ScSn2TaO6 (Amm2) was studied in GGA-PBE (remark: doubtful: it includes the strain energy of another functional's geometry), where its enthalpy of formation equals -2.37 eV per atom.
Within PET-MAD-S 1.6 (machine-learned potential), rhombohedral KAsF6 (R-3) ([11-20] axis strained uniaxially by +1.5%) is found to have a mean atomic volume of 13.8 Å³/atom. Experiment gives unstrained KAsF6 (R-3) a volume of 14.17 Å³/atom (291 K, diffraction).
ScCu3In2O6 (C2/m) (biaxially strained by +0.8% in the (001) plane) was studied in GGA-PBEsol, where its lattice constant a equals 5.730 Å, its lattice constant b equals 9.927 Å, its unit-cell parameter c equals 6.015 Å, its density equals 5.744 g/cm^3, its mean distance to the closest neighbouring atom equals 1.908 Å and its shortest O–X distance (X in the first shell) equals 1.819 Å.
ordered SnSe0.5Te0.5 (Cm) was studied in GGA-PBEsol, where its lattice constant a equals 13.66 Å, its lattice constant b equals 6.132 Å, its unit-cell parameter c equals 8.642 Å, its density equals 6.441 g/cm^3, its mean distance to the closest neighbouring atom equals 2.990 Å and its conventional unit-cell parameter β equals 108.4 °.
ordered InTe0.25Se0.25S0.5 (P3m1) ((0001) in-plane biaxial strain of +3%, no out-of-plane cell relaxation) was studied in HSE03 (remark: doubtful: the step to a band edge, which was taken from another method's bands, may not hold here), where its calculated energy gap equals 0.42 eV.
Within SevenNet-l3i5 (machine-learned potential), NiFe (R-3m) is found to have an enthalpy of formation of 0.05 eV per atom.
AsTaO4 (Cmmm) (under 3 GPa pressure) was studied in HSE06@PBE, where its calculated energy gap equals 1.68 eV.
Within vdW-DF-cx, Mn2FeNi9 (Cmmm) is found to have a N(E) within ~0.4 eV of EF of 0.904 states/eV per atom, a spin polarization near the Fermi level of -6.16 % and a maximum site-projected spin moment of 3.158 Bohr magnetons.
Within PET-OMAD-S (machine-learned potential), La2CdGe (Amm2) is found to have an enthalpy of formation of -0.59 eV per atom.
ordered Mg0.125Zn0.875O (Pm) ([010] axis strained uniaxially by +0.8%) was studied in LDA, where its calculated minimum direct band gap equals 1.046 eV.
ZnSe2 (P-3m1) was studied in PBE+D3(BJ), where its enthalpy of formation equals -0.12 eV per atom.
HfSn2S3Se3 (Cm) was studied in rev-vdW-DF2 (remark: doubtful: the gap is so narrow that the bands may be inverted), where its hole effective mass (harmonic mean over directions) equals 0.491 mₑ.